Compound  Symmetry  Functional  Result  expt.
C6H4ClN3  Fdd2  rVV10  CBM effective mass 2.16 m₀  -
TiIr  P4/mmm  DFT-PBEsol  unit cell dimension a 2.899 Å; lattice constant c 3.473 Å; ρ 13.66 g/cc; mean nearest-neighbour (NN) spacing 2.687 Å  a = 2.925, c = 3.446 Å (diffraction)
SiGeO4  I-4  hybrid DFT (HSE06)  atomic volume 15.8 Å³/atom  -
ScTiHf2Pd12  I4/mmm  WC  electronic DOS in a window of about ±0.4 eV centered on the Fermi energy 0.162 states/eV per atom  -